Computed values

La6AuIn5 in Immm, #71 / DFT-r2SCAN / mean atomic volume 30 Å3/atom
KBeInF6 in P2_1/m, #11 / DFT-r2SCAN / mean atomic volume 12 Å3/atom
Ba2PaVO6 in Fm-3m, #225 / DFT-r2SCAN / mean atomic volume 15 Å3/atom
Cs2RbAlSb2 in Ibam, #72 / r2SCAN+rVV10 / mean atomic volume 42 Å3/atom
NiRhPtGe in Fmmm, #69 / DFT-r2SCAN / mean atomic volume 13 Å3/atom
CrPd14As in Amm2 / DFT-r2SCAN / mean atomic volume 15 Å3/atom
hollandite TiO2 in I4/m, #87 / DFT-r2SCAN / mean atomic volume 13 Å3/atom; vs lab value: TiO2 (P42/mnm): volume = 10.41 Å³/atom (diffraction)
La2Pt4ZnSi3 in P-4m2, #115 / DFT-r2SCAN / mean atomic volume 18 Å3/atom
HfNb2Zn in P4/mmm, #123 / DFT-r2SCAN / mean atomic volume 18 Å3/atom
Y3MnTe in P21/m / r2SCAN+rVV10 / mean atomic volume 27 Å3/atom
CaMnTi(PO4)3 in Cc, #9 / r2SCAN+U / mean atomic volume 13 Å3/atom
MgScInCl6 in P-31c, #163 / r2SCAN+rVV10 / mean atomic volume 28 Å3/atom